1. cubic LaScO3: r²SCAN minimum optical phonon frequency ω_min at the Γ point (imaginary modes negative) -147.9 cm-1
2. KIrTe2 [R-3m]: MACE-MPA-0 (machine-learned potential) B0 40 GPa
3. NbAg3 [Fm-3m]: MACE-MPA-0 (machine-learned potential) average volume per atom 18 Å3/atom
4. C5H5FBrN [P21/m, monoclinic], pressurized to 1.5 GPa: HSE06+BSE lowest direct exciton binding energy 0.900 eV, lowest bright exciton energy 2.705 eV, index of refraction n at a wavelength of 589 nm accounting for electron-hole attraction 2.043
5. Co2PtAl3 [Cmmm, orthorhombic]: HSE ΔHf -0.6 eV atom⁻¹
6. AgAlS2 [Pna21, orthorhombic], under uniaxial strain of -1.5% in the [001] direction: r2SCAN+SOC electron band mass 0.24 m_e
7. V3Fe2Co3 [Pm, monoclinic]: GGA-PBEsol (remark: doubtful) ΔHf 0.0 eV atom⁻¹
8. MgRh4In3 [Cmmm]: PET-OMAD-S (machine-learned potential) G_Hill 70.38 GPa, Hill-averaged Young's modulus 182.4 GPa, Poisson's ratio (Hill) 0.296, polycrystalline longitudinal elastic wave velocity vl 4.873 km/s, aggregate shear-wave velocity VS 2.624 km/s, elastic Debye temperature θD 347.2 K
9. In3Se2 [R-3m, rhombohedral]: LAK (remark: doubtful: it includes the strain energy of another functional's geometry) ΔHf -0.5 eV atom⁻¹
10. LaNiO3 [R-3c], -1.5% biaxial strain in the (0001) plane: SevenNet-0 (machine-learned potential) average volume per atom 12 Å3/atom; vs expt.: unstrained LaNiO3 (R-3c): volume = 11.25 Å³/atom (diffraction)
11. Mo3VS2Se6 [Pm, monoclinic], +1.2% (001) biaxial strain: vdW-DF-C09 DOS near EF (about ±0.4 eV) 0.329 states/eV per atom
12. Pt2Co4Pd [R3m, rhombohedral]: TM net magnetic moment μ 1.2 Bohr magnetons per atom